Computed values

Compound  Symmetry  Case  measured  Functional  Result
trigonal Hf3CN2  P-3m1, trigonal  +2% uniaxial strain along [0001]  -  PET-OMat-S (machine-learned potential)  energy relative to the unstrained cell 5.021 meV/atom; uniaxial stress, positive in tension 6.744 GPa
Ni2CuSn  F-43m  at 8 GPa  Ni2CuSn (Fm-3m) at ambient pressure: volume 13.05 Å³/atom (diffraction)  DFT (PBE)  volume 13 Å³/atom